Simulation summary

| Formula | Space group | System | Theory | Remark | Volume [A^3/atom] | observed |
|---|---|---|---|---|---|---|
| CsCl-type lithium auride | - | (1+1) SL | r²SCAN | - | 14.8 | - |
| Ti2ZnGe3 | Amm2 | +2% (100) biaxial strain | PET-OMAD-S (machine-learned potential) | - | 15.7 | - |
| WPtCuZn | F-43m | - | GAM | - | 14.6 | - |
| Li6AsP | P-3m1 | 2 + 2 superlattice | PET-OMat-S (machine-learned potential) | - | 15.3 | - |
| Pt5SiP | P4/mmm | - | r2SCAN+rVV10 | - | 14.8 | - |
| Sb2Se3 (diantimony triselenide) | P21/m | - | MACE-MPA-0 (machine-learned potential) | doubtful: it relaxed to a cell whose proportions differ from the given one's by over 8% | 31.4 | Sb2Se3 (Pnma): volume 26.92 Å³/atom (diffraction) |
| KLiF2 | R-3m | - | SevenNet-0 (machine-learned potential) | - | 21.9 | - |
| Nb3RuCN2 | Immm | - | GGA-PBEsol | - | 11.5 | - |
| FePt2Hg | P4/mmm | - | GGA-PBEsol | - | 15.3 | - |
| AlSiTe3 | C2/m | - | DFT-LDA | - | 28.1 | - |
| Cd3SSe2 | Cm | - | TM | - | 27.4 | - |
| LaScGa2 | Fm-3m | - | r²SCAN | - | 22.8 | - |
| Ca3Ni2O5 | Immm | - | rigid-ion Morse (force field) | doubtful: it relaxed to a cell whose proportions differ from the given one's by over 8% | 12.5 | - |
| Heusler Co2FeSn | - | - | GGA-PBEsol | - | 12.9 | - |
| PdCuZnAl | P4mm | - | r²SCAN | - | 13.4 | - |
| ZrMoN | P4/nmm | - | GGA-PBEsol | - | 13.2 | - |